First-principles data

compound	case	functional	atomic volume [Å³/atom]	experiment
2H-molybdenum ditelluride	+1.5% uniaxial strain along [11-20]	DFT (LDA)	24.6	unstrained MoTe2 (P63/mmc): volume 24.96 Å³/atom (diffraction)